Calculated properties

## TaSi (space group Fm3̄m)
MACE-MPA-0 (machine-learned potential) results
polycrystalline longitudinal sound velocity: 4.863 km s⁻¹
S-wave velocity of the polycrystalline material: 3.111 km s⁻¹
Debye temperature ΘD from the average sound velocity: 401.2 K

## In₄Ga₄As₃P₅ (space group Amm2)
PET-OMAD-S+D3(BJ) (machine-learned potential) results
polycrystalline longitudinal sound velocity: 4.770 km s⁻¹
S-wave velocity of the polycrystalline material: 2.573 km s⁻¹
Debye temperature ΘD from the average sound velocity: 300.9 K

## Cd₂TiSnO₆ (space group R3)
PBEsol results
polycrystalline longitudinal sound velocity: 5.755 km s⁻¹
S-wave velocity of the polycrystalline material: 2.689 km s⁻¹
Debye temperature ΘD from the average sound velocity: 389.0 K

## Zn₂ScGa₃O₈ (space group R3̄m)
r²SCAN+D3(BJ) results
polycrystalline longitudinal sound velocity: 7.212 km s⁻¹
S-wave velocity of the polycrystalline material: 3.769 km s⁻¹
Debye temperature ΘD from the average sound velocity: 571.2 K

## normal spinel Zn2SnO4 (space group Fd-3m)
rigid-ion Morse (force field) results
polycrystalline longitudinal sound velocity: 5.840 km s⁻¹
S-wave velocity of the polycrystalline material: 2.758 km s⁻¹
Debye temperature ΘD from the average sound velocity: 412.5 K

## indium antimonide
PBE results
remark: doubtful
polycrystalline longitudinal sound velocity: 3.200 km s⁻¹
S-wave velocity of the polycrystalline material: 1.599 km s⁻¹
Debye temperature ΘD from the average sound velocity: 160.9 K
experiment: longitudinal speed of sound 3.59 km/s (293 K), transverse speed of sound 1.91 km/s (293 K), Debye temperature 202 K

## In8Al2P6SbAs3 (space group Pm)
PET-MAD-S 1.6 (machine-learned potential) results
polycrystalline longitudinal sound velocity: 4.590 km s⁻¹
S-wave velocity of the polycrystalline material: 2.468 km s⁻¹
Debye temperature ΘD from the average sound velocity: 276.1 K

## indium phosphide
PET-MAD-S 1.6+D3(BJ) (machine-learned potential) results
polycrystalline longitudinal sound velocity: 4.718 km s⁻¹
S-wave velocity of the polycrystalline material: 2.499 km s⁻¹
Debye temperature ΘD from the average sound velocity: 283.0 K
experiment: longitudinal speed of sound 5.13 km/s, transverse speed of sound 3.1 km/s, Debye temperature 321 K

## antifluorite potassium sulfide
PET-OMat-S+D3(BJ) (machine-learned potential) results
polycrystalline longitudinal sound velocity: 4.165 km s⁻¹
S-wave velocity of the polycrystalline material: 2.155 km s⁻¹
Debye temperature ΘD from the average sound velocity: 224.0 K

## SiCO₄ (space group C222₁)
PBEsol results
polycrystalline longitudinal sound velocity: 7.005 km s⁻¹
S-wave velocity of the polycrystalline material: 4.749 km s⁻¹
Debye temperature ΘD from the average sound velocity: 712.1 K

## Cd₂MgZnTe₄ (space group I4̄)
PBE results
polycrystalline longitudinal sound velocity: 3.350 km s⁻¹
S-wave velocity of the polycrystalline material: 1.714 km s⁻¹
Debye temperature ΘD from the average sound velocity: 176.4 K

## cubic perovskite SrNbO₃
MACE-MPA-0 (machine-learned potential) results
polycrystalline longitudinal sound velocity: 6.992 km s⁻¹
S-wave velocity of the polycrystalline material: 3.680 km s⁻¹
Debye temperature ΘD from the average sound velocity: 513.6 K

## diamond-cubic Ge (space group Fd-3m)
PBEsol results
remark: doubtful
polycrystalline longitudinal sound velocity: 4.956 km s⁻¹
S-wave velocity of the polycrystalline material: 2.970 km s⁻¹
Debye temperature ΘD from the average sound velocity: 344.9 K
experiment: longitudinal speed of sound 5.18 km/s (293 K), transverse speed of sound 3.26 km/s, Debye temperature 370 K (diamond)

## zinc-blende SiGe (space group F-43m)
revPBE results
polycrystalline longitudinal sound velocity: 6.439 km s⁻¹
S-wave velocity of the polycrystalline material: 3.975 km s⁻¹
Debye temperature ΘD from the average sound velocity: 460.3 K

## galena (PbS) (space group Fm-3m)
r²SCAN results
polycrystalline longitudinal sound velocity: 3.720 km s⁻¹
S-wave velocity of the polycrystalline material: 2.094 km s⁻¹
Debye temperature ΘD from the average sound velocity: 232.7 K
experiment: longitudinal speed of sound 3450 m/s, or 3.45 km/s (300 K, ultrasonic pulse-echo), transverse speed of sound 1900 m/s (300 K, ultrasonic pulse-echo), Debye temperature 227 K (200 K, calorimetric)

## gamma-copper(I) chloride
GFN1-xTB (tight binding) results
polycrystalline longitudinal sound velocity: 4.411 km s⁻¹
S-wave velocity of the polycrystalline material: 1.792 km s⁻¹
Debye temperature ΘD from the average sound velocity: 219.3 K
experiment: longitudinal speed of sound 3.512 km/s (zincblende, Hill average from single-crystal stiffnesses, ultrasonic pulse), transverse speed of sound 1.456 km/s (zincblende, Hill average from single-crystal stiffnesses, ultrasonic pulse), Debye temperature 179 K

## Al₃GaPSb₃ (space group Amm2)
PET-OMAD-S (machine-learned potential) results
polycrystalline longitudinal sound velocity: 4.684 km s⁻¹
S-wave velocity of the polycrystalline material: 2.578 km s⁻¹
Debye temperature ΘD from the average sound velocity: 286.3 K

## Ru (space group Fm-3m)
PET-OMat-S (machine-learned potential) results
polycrystalline longitudinal sound velocity: 6.502 km s⁻¹
S-wave velocity of the polycrystalline material: 3.688 km s⁻¹
Debye temperature ΘD from the average sound velocity: 508.6 K
experiment: Ru (P63/mmc): longitudinal speed of sound 6.534 km/s (298 K), Debye temperature 600 K (0 K); Ru (hcp, P63/mmc): transverse speed of sound 3740 m/s

## zinc-blende GaAs (space group F-43m)
r²SCAN results
polycrystalline longitudinal sound velocity: 5.112 km s⁻¹
S-wave velocity of the polycrystalline material: 2.997 km s⁻¹
Debye temperature ΘD from the average sound velocity: 348.3 K
experiment: longitudinal speed of sound 5.24 km/s, transverse speed of sound 3.35 km/s (300 K), Debye temperature 344 K (zincblende, 300 K)

## silicon
revPBE results
polycrystalline longitudinal sound velocity: 8.673 km s⁻¹
S-wave velocity of the polycrystalline material: 5.263 km s⁻¹
Debye temperature ΘD from the average sound velocity: 630.9 K
experiment: longitudinal speed of sound 8.929 km/s (298 K, quasi-isotropic), transverse speed of sound 5.34 km/s, Debye temperature 625 K (diamond type)

## Ga₄AlPAs₄ (space group Imm2)
PBEsol results
polycrystalline longitudinal sound velocity: 5.260 km s⁻¹
S-wave velocity of the polycrystalline material: 3.041 km s⁻¹
Debye temperature ΘD from the average sound velocity: 357.6 K

## Al₆GaBP₈ (space group F4̄3m)
SevenNet-l3i5 (machine-learned potential) results
polycrystalline longitudinal sound velocity: 7.731 km s⁻¹
S-wave velocity of the polycrystalline material: 4.235 km s⁻¹
Debye temperature ΘD from the average sound velocity: 524.7 K

## In₈AlGaSb₁₀ (space group Cm)
MACE-MPA-0+D3(BJ) (machine-learned potential) results
polycrystalline longitudinal sound velocity: 3.592 km s⁻¹
S-wave velocity of the polycrystalline material: 1.829 km s⁻¹
Debye temperature ΘD from the average sound velocity: 189.4 K

## mercury telluride (space group F4̄3m)
PET-OMAD-S (machine-learned potential) results
polycrystalline longitudinal sound velocity: 2.501 km s⁻¹
S-wave velocity of the polycrystalline material: 1.061 km s⁻¹
Debye temperature ΘD from the average sound velocity: 109.5 K
experiment: longitudinal speed of sound 2.76 km/s (298 K), Debye temperature 141 K (sphalerite)

## cuprite (cuprous oxide)
PBE results
polycrystalline longitudinal sound velocity: 4.517 km s⁻¹
S-wave velocity of the polycrystalline material: 1.166 km s⁻¹
Debye temperature ΘD from the average sound velocity: 167.1 K
experiment: longitudinal speed of sound 4.5 km/s (single crystal), Debye temperature 188 K (cuprite, 298 K)

## YHf₂B₆ (space group R3̄m)
PBEsol results
polycrystalline longitudinal sound velocity: 7.630 km s⁻¹
S-wave velocity of the polycrystalline material: 4.970 km s⁻¹
Debye temperature ΘD from the average sound velocity: 744.2 K

## ordered CsI₀.₂₅Br₀.₇₅ (space group Im3̄m)
PBE results
polycrystalline longitudinal sound velocity: 2.180 km s⁻¹
S-wave velocity of the polycrystalline material: 1.224 km s⁻¹
Debye temperature ΘD from the average sound velocity: 114.2 K

## rock-salt SnTe (space group Fm-3m)
r²SCAN results
polycrystalline longitudinal sound velocity: 3.665 km s⁻¹
S-wave velocity of the polycrystalline material: 2.203 km s⁻¹
Debye temperature ΘD from the average sound velocity: 227.8 K
experiment: longitudinal speed of sound 3.23 km/s (298 K), transverse speed of sound 1750 m/s (ultrasonic pulse echo), Debye temperature 150 K (rock salt, 300 K)

## In₃GaSb₃P (space group R3m)
PET-MAD-S 1.6 (machine-learned potential) results
polycrystalline longitudinal sound velocity: 3.824 km s⁻¹
S-wave velocity of the polycrystalline material: 2.079 km s⁻¹
Debye temperature ΘD from the average sound velocity: 220.0 K

## titanium nitride
SevenNet-l3i5 (machine-learned potential) results
polycrystalline longitudinal sound velocity: 9.444 km s⁻¹
S-wave velocity of the polycrystalline material: 5.119 km s⁻¹
Debye temperature ΘD from the average sound velocity: 800.1 K
experiment: longitudinal speed of sound 9.4 km/s (Brillouin scattering), transverse speed of sound 5.72 km/s (Brillouin scattering), Debye temperature 636 K (B1, calorimetric, computed per mole of metal atoms, not per mole of all atoms, low-temperature specific heat)

## Rb₄MoS₄ (space group P4̄3m)
PET-OMat-S (machine-learned potential) results
polycrystalline longitudinal sound velocity: 2.728 km s⁻¹
S-wave velocity of the polycrystalline material: 1.546 km s⁻¹
Debye temperature ΘD from the average sound velocity: 157.3 K

## Si₄Ge₃C (space group P4̄3m)
GFN1-xTB (tight binding) results
polycrystalline longitudinal sound velocity: 6.648 km s⁻¹
S-wave velocity of the polycrystalline material: 3.560 km s⁻¹
Debye temperature ΘD from the average sound velocity: 439.9 K